rhombohedral Ca3SiO5 in R3m, +1% uniaxial strain along [0001]
functional: rigid-ion Morse (force field)
strain energy: 0.543 meV per atom
applied uniaxial stress (σ > 0 for tension): 1.241 GPa

BaCdOS in P63mc
functional: PBEsol+U
remark: without LO-TO splitting
top zone-centre optical mode: 512 1/cm

MgSn₅ in P6̄2m, uniaxial strain ε = +0.75% along [0001]
functional: OFR2
V/N: 25.3 A^3/atom

Au₅GeSb in P4/mmm
functional: MACE-MPA-0 (machine-learned potential)
elastic stiffness constant C44: 13.92 GPa
Poisson's ratio (Voigt–Reuss–Hill average): 0.459
speed of sound (longitudinal, polycrystalline): 2.752 km s⁻¹
shear sound speed (polycrystalline): 0.761 km s⁻¹
elastic-constant Debye temperature TD: 95.25 K

Nb₄VZn in Amm2
functional: DFT (PBEsol)
K0: 176 GPa

SnHfO₃ in R3m, input structure in space group R3m
functional: MACE-MPA-0 (machine-learned potential)
V/N: 14.9 A^3/atom

Pb7SnSe8 in Fm-3m
functional: r2SCAN meta-GGA
lowest zone-centre optic mode frequency (negative when imaginary): -42.73 1/cm

TaB₄ (tantalum tetraboride) in P6₃/mmc
functional: PET-OMAD-S (machine-learned potential)
remark: without LO-TO splitting
top zone-centre optical mode: 926 1/cm

Li₄AgCl₅ in R3m
functional: HSE06 hybrid DFT
computed band gap Eg: 4.21 eV

MgGeO3 in R32
functional: DFT-LDA
remark: without LO-TO splitting
top zone-centre optical mode: 721 1/cm
measured: MgGeO3 (R-3): highest zone-centre phonon 722 cm⁻¹ (powder, Raman and infrared spectroscopy)

Cs₄ZnP₂ in R3̄m, (0001)-plane biaxial strain: +1.6%, cell clamped out of plane
functional: r2SCAN meta-GGA
low-frequency dielectric constant: 9.2

HgSnAs₂ in I4̄2d
functional: MACE-MPA-0 (machine-learned potential)
ΔEf: 0.01 eV atom⁻¹

MoV₂S₆ in R3̄, uniaxial strain ∥ [112̄0]: +2.4%, transverse dimensions constant
functional: rVV10
near-Fermi-level density of states (DOS, window half-width ≈ 0.2 eV): 0.691 states/eV per atom
strain energy: 5.084 meV per atom
applied uniaxial stress (σ > 0 for tension): 3.566 GPa

CsClF in I4/mmm
functional: DFT (PBEsol)
K0: 20 GPa

Ba₃RhO₆ in C2/m
functional: PBEsol+DMFT
remark: not the ground state
maximum long-time d-shell magnetic moment in the paramagnetic phase: 1.880 μB
max. d-shell μ_inst: 2.309 μB

Ba₂PtH₄ in I4/mmm
functional: r2SCAN meta-GGA
low-frequency dielectric constant: 14.2

Cu₂In₂S₃Te in C2, +3.6% shear, axes [100] and [010]
functional: DFT (PBEsol)
lowest zone-centre optic mode frequency (negative when imaginary): 63.56 1/cm

Te (tellurium) in Pm3̄m
functional: PET-OMAD-S (machine-learned potential)
total-energy difference E − E_P3121: 1.43 meV per atom

ordered Cd₀.₈Hg₀.₂S in R3m
functional: TASK
conduction-band effective mass: 0.19 mₑ

WVMo₂S₈ in P6̄m2
functional: rVV10
computed band gap Eg: 0.00 eV

Rb3LuBr5Cl in P1
functional: DFT (PBEsol)
remark: doubtful
directionally averaged hole effective mass (harmonic mean): 2.360 mₑ

BeCdSe₂ in Pna2₁
functional: DFT-LDA
remark: doubtful: it includes the strain energy of another functional's geometry
ΔEf: -0.64 eV atom⁻¹

YSc₃InN₅ in Imm2
functional: rev-vdW-DF2
remark: doubtful: it includes the strain energy of another functional's geometry
ΔEf: -1.59 eV atom⁻¹

NbV2C2 in R-3m
functional: SG4
V/N: 10.9 A^3/atom

ordered Ba₀.₅Sr₀.₅F in R3̄m, (0001)-plane biaxial strain: +3%, cell clamped out of plane
functional: BLYP
near-Fermi-level density of states (DOS, window half-width ≈ 0.2 eV): 0.241 states/eV per atom
mean carrier speed at the Fermi energy: 2.996 10⁵ m/s
strain energy: 12.79 meV per atom
average in-plane stress (σxx + σyy)/2 (tensile > 0): 2.215 GPa

Sc3N in R-3c
functional: r2SCAN meta-GGA
crystal density: 3.412 g/cm³
average nearest-neighbor distance ⟨dNN⟩: 2.246 angstrom
lattice parameter along the a axis: 5.658 angstrom
c lattice constant: 15.68 angstrom
mean distance d_avg of the 6 nearest atoms from the N site: 2.246 angstrom

AgCd₂InSe₄ in I4̄2m
functional: PET-MAD-S 1.6 (machine-learned potential)
remark: without LO-TO splitting
top zone-centre optical mode: 198 1/cm

Cu₂InAlS₄ in I4̄2m
functional: r2SCAN+D3(BJ)-ATM
V/N: 19.5 A^3/atom

WNbCSi in Pmm2
functional: r2SCAN meta-GGA
near-Fermi-level density of states (DOS, window half-width ≈ 0.2 eV): 0.446 states/eV per atom
mean carrier speed at the Fermi energy: 3.969 10⁵ m/s
free-carrier plasma energy averaged over all directions: 4.386 eV
direction-averaged ρλ: 14.09 10⁻¹⁶ Ω m²

Zr₃VIn₂C₂ in P3m1
functional: PET-MAD-S 1.6 (machine-learned potential)
ΔEf: -0.70 eV atom⁻¹

CaMgIn₂ in Fm3̄m
functional: optPBE-vdW
remark: without LO-TO splitting
top zone-centre optical mode: 170 1/cm

CsAgBr₂ in P4/nmm
functional: PBEsol+D3(BJ)
computed lowest direct bandgap: 2.299 eV